MnVO4 in Cmcm, +3% uniaxial strain along [100], other dimensions held by LDA → mean density of states in a window of roughly ±0.4 eV centred on EF 0.436 states/eV per atom, spin polarisation of the electronic states near the Fermi level -66.68 %, maximum atom-resolved spin moment 1.958 μB, uniaxial stress (+ tensile, − compressive) 7.881 GPa
SnPbSi2Ge4 in Fmm2 by PBEsol → distance from lead to the furthest atom in its first coordination sphere 2.667 angstrom
ordered Cd₀.₅Zn₀.₅S₀.₁₂₅Te₀.₈₇₅ in Cm, monoclinic, (100) biaxial strain, ε = -1% by PBE → total energy per atom referenced to zero strain 1.171 meV per atom, mean biaxial stress (tension positive) -0.604 GPa
MnFeNi₂P₂ in Pmn2₁, orthorhombic, (001) biaxial strain, ε = +1% by PBEsol → mean density of states in a window of roughly ±0.4 eV centred on EF 0.688 states/eV per atom, spin polarisation of the electronic states near the Fermi level -49.30 %, maximum atom-resolved spin moment 1.849 μB, total energy per atom referenced to zero strain 1.971 meV per atom, mean biaxial stress (tension positive) 3.132 GPa
Bi₂Te₃ in R3̄m, rhombohedral, (0001) biaxial strain, ε = -1.5% by LDA (remark: doubtful: the gap is so narrow that the bands may be inverted) → conduction-band effective mass 0.08 m₀ [measured: unstrained Bi2Te3 (tetradymite, R-3m): electron mass 0.58 m_e (density-of-states)]
In₃PAs₂ in C2, monoclinic, C2 chemical order, 56% hetero-pairs by PBE0 (remark: doubtful: it includes the strain energy of another functional's geometry) → total energy with respect to the C2 configuration with 50% unlike-atom pairs 0.899 meV per atom
ordered Cs₀.₅Rb₀.₅H in P4/mmm, tetragonal by PBEsol → elastic stiffness coefficient c13 -1.16 GPa, elastic stiffness coefficient c33 46.73 GPa, elastic stiffness coefficient c44 5.88 GPa, Hill-averaged Poisson ratio 0.201, longitudinal wave speed cL in a polycrystal 2.792 km/s, transverse wave speed cT in a polycrystalline solid 1.708 km/s
CdAuAlSe4 in R3m by MACE-MPA-0 (machine-learned potential) → elastic stiffness coefficient c11 58.62 GPa, elastic stiffness coefficient c12 30.72 GPa, elastic stiffness coefficient c13 14.91 GPa, elastic stiffness coefficient c33 37.19 GPa, elastic stiffness coefficient c44 1.80 GPa
ordered Zr₀.₇₅Hf₀.₂₅O₂ in I4̄2m, tetragonal by PBEsol → mean atomic volume 11.0 A^3/atom
ordered Ta₀.₅Nb₀.₅C in R3̄m, rhombohedral, (0001) biaxial strain, ε = +1.5% by PET-MAD-S 1.6 (machine-learned potential) → mean atomic volume 11.4 A^3/atom
W₂CoPtP₂ in Pmn2₁, orthorhombic, (001) biaxial strain, ε = -1% by revPBE → mean density of states in a window of roughly ±0.4 eV centred on EF 0.618 states/eV per atom
LiOH in P4/nmm, tetragonal by PBE+D3(BJ) → mean atomic volume 8.3 A^3/atom [measured: volume 9.08 Å³/atom (diffraction)]
FeOF in Pmn2₁, orthorhombic, (001) biaxial strain, ε = -3.6% by r2SCAN → distance from oxygen to the furthest atom in its first coordination sphere 1.891 angstrom, out-of-plane strain ε⊥ for the (001) orientation 4.535 %
NiPdGe in P4/nmm, tetragonal, keeping the IrPdGe lattice by PBEsol → mean density of states in a window of roughly ±0.2 eV centred on EF 0.230 states/eV per atom
ZnS in P6₃mc, hexagonal, (0001) biaxial strain, ε = -0.8% by PET-MAD-S 1.6 (machine-learned potential) → total energy per atom referenced to zero strain 1.225 meV per atom, mean biaxial stress (tension positive) -1.264 GPa
AgLi7O4 in R-3m by PBE+D3(BJ) → directionally averaged hole effective mass (harmonic mean) 2.081 m₀
Sc₂AlBiO₆ in R3, rhombohedral, (0001) biaxial strain, ε = -2% by PBEsol → mean atomic volume 11.2 A^3/atom
In₅PNSb₃ in R3m, rhombohedral by PBEsol → heat of formation 0.13 eV per atom
AgCu₄As₃S₄ in Pm, monoclinic, at 4 GPa by PBE → mean density of states in a window of roughly ±0.4 eV centred on EF 0.280 states/eV per atom
ordered Cd₀.₇₅Zn₀.₂₅S in Cmmm, orthorhombic by PBEsol+D3(BJ) (remark: doubtful: the gap is so narrow that the bands may be crossed or inverted) → theoretical band gap 0.10 eV
rutile-type ZrO₂ by PBEsol → lowest ω_opt(Γ) (< 0 if imaginary) 112.2 cm^-1
Ta₃V₂N₅ in Amm2, orthorhombic by r2SCAN → mean density of states in a window of roughly ±0.2 eV centred on EF 0.069 states/eV per atom
BaSrHfSnO6 in P4/nmm by SevenNet-0 (machine-learned potential) → G_Hill 89.69 GPa, VRH Young's modulus 224.5 GPa, elastic stiffness coefficient c11 264.8 GPa, elastic stiffness coefficient c12 99.25 GPa, elastic stiffness coefficient c13 84.32 GPa, elastic stiffness coefficient c33 290.9 GPa
Cs₂PdC₂ in P3̄m1, trigonal, at 1 GPa by PBE → mean atomic volume 29.0 A^3/atom [measured: Cs2PdC2 (P-3m1) at ambient pressure: volume 29.02 Å³/atom (diffraction)]
AuNi2 in Immm by PBEsol → magnetization M 0.32 Bohr magnetons per atom
NbW₃S₇Se in Pm, monoclinic, +1% uniaxial strain parallel to [100] by GFN1-xTB (tight binding) → mean atomic volume 17.1 A^3/atom
CsNC in Amm2 by r2SCAN (remark: without LO-TO splitting) → highest phonon wavenumber at q = 0 (without LO–TO splitting) 2132 cm^-1
NiSi in Pmmn, +3.6% biaxial strain in the (010) plane, other dimensions held by SCAN → mean density of states in a window of roughly ±0.2 eV centred on EF 0.283 states/eV per atom, Fermi-surface average of vF 5.990 10⁵ m/s
SnGeSi2O8 in Cmmm by PBE → bulk modulus B0 227 GPa
Zr₃Nb₂WN₆ in Cmmm, orthorhombic by PBEsol → density 9.131 g/cc, ⟨dNN⟩ 2.215 angstrom, unit-cell parameter a 4.442 angstrom, cell parameter along the b axis 13.35 angstrom, lattice constant c 4.462 angstrom, avg. NN distance at the Zr site (6 neighbors) 2.226 angstrom
KBe2BO3Cl2 in R32 by LDA → directionally averaged hole effective mass (harmonic mean) 1.964 m₀
ordered Ba₀.₅Ca₀.₅TiO₃ in P4mm, tetragonal, +1% uniaxial strain parallel to [110] by PBE (remark: doubtful) → directionally averaged hole effective mass (harmonic mean) 1.661 m₀